Computed values

revTPSS gives cubic iron platinum (Pm-3m, No. 221) (remark: not the ground state) a heat of formation of -0.05 eV per atom. As measured, FePt (P4/mmm) has a formation enthalpy of -46 kJ/mol, or -0.2384 eV/atom (high-temperature direct synthesis calorimetry).